DFT results

tetragonal K3TaSe4 (space group I-42m) by DFT-HSE06 (remark: doubtful) -> hole eff. mass (directional harmonic avg.) 3.609 m₀
rocksalt tin(II) sulfide (space group Fm-3m), at a pressure of 3 GPa by vdW-DF2 -> mean atomic volume 26 A^3/atom [expt.: SnS (Fm-3m) at ambient pressure: volume 24.39 Å³/atom (diffraction)]
trigonal In3GaP3As (space group P3m1) by M05-2X -> calculated Eg 3.0 eV
beta-Cu3Ti by MACE-MPA-0 (machine-learned potential) -> formation enthalpy -0.1 eV atom⁻¹
monoclinic TCNE (space group P21/c), at a pressure of 8 GPa by HSE06+D3 -> unit-cell edge length a 6.335 Å, length of lattice vector b 5.586 Å, c 8.630 Å, theoretical density 1.860 g/cm^3, average distance from each atom to its closest neighbor 1.188 Å, shortest N–neighbor distance in the first coordination shell 1.147 Å [expt.: C6N4 (P21/c): b = 6.21 Å (295 K, X-ray diffraction, on the paper's own axes)]
ZnAs2Te (space group R3m), +0.5% biaxial strain in the (0001) plane by rev-vdW-DF2 -> mean atomic volume 26 A^3/atom
EuPtAl2 (space group Cmcm) by DFT-PBEsol -> isotropic aggregate VP 3.819 km/s, isotropic aggregate VS 2.174 km/s, θD^el 265.0 K
monoclinic CoPtSe4 (space group C2/m) by HSEsol (remark: doubtful: it includes the strain energy of another functional's geometry) -> relative energy E_rel (reference: P2/m ordering) 0.919 meV/atom